- HfWO5 [I4mm]: vdW-DF-cx conduction-band effective mass 0.43 m_0
- WMoS4 [P-3m1]: HSE06@PBE calculated energy gap 1.39 eV [lab value: WMoS4 (alloy, P63/mmc): band gap = 1.4 eV (photoluminescence at ambient conditions)]
- CuScCr2Se6 [R3]: GGA-PBE magnetic moment per atom 0.46 Bohr magnetons per atom
- GeSi5N8 [Pm], under +2.25% shear between [010] and [001]: PET-OMat-S+D3(BJ) (machine-learned potential) E_strain 1.508 meV per atom, stress in shear 1.987 GPa